First-principles data

According to rVV10, C₁₈H₁₂F₄ in P1̄, no. 2 (-2% uniaxial strain along [010]) has a volume of 9.9 Å³/atom. When unstrained C18H12F4 (P-1) is measured, the volume is 10.41 Å³/atom (183 K, diffraction). According to SevenNet-l3i5 (machine-learned potential), BaCeMn₂O₆ in P4/mmm, no. 123 has a volume of 12.5 Å³/atom. According to DFT (LDA), Ba2Sc2Sn2O in I4/mmm has a volume of 25.6 Å³/atom. According to DFT (r2SCAN), Ti₃Ni₄Ge₄ in Immm, no. 71 (+1% biaxial strain in the (001) plane) has a volume of 13.9 Å³/atom. According to MACE-MPA-0 (machine-learned potential), MgAg₄P₂ in P4₂/mnm, no. 136 has a volume of 19.1 Å³/atom. According to DFT-PBEsol, Ti₃Ni₃PtP₄ in Cm, no. 8 has a volume of 14.8 Å³/atom. At the r2SCAN+rVV10 level, Pt₃HfTeSe₇ in P3m1, no. 156 (at 1 GPa) shows a volume of 22.3 Å³/atom. According to DFT-PBEsol, TaWCo₄ in P3̄m1, no. 164 has a volume of 11.9 Å³/atom.